Calculated properties

chromium(III) bromide in R-3 by LDA+U => largest single-site spin moment (m_max) 3.025 Bohr magnetons; vs measured: ordered moment 2.74 μB (rhombohedral layered, for Cr, 6 K, neutron powder diffraction)
Nb1 O8 Ti3 in P2/m by GGA-PBE (remark: doubtful) => DOS near E_F (about ±0.4 eV) 0.344 states/eV per atom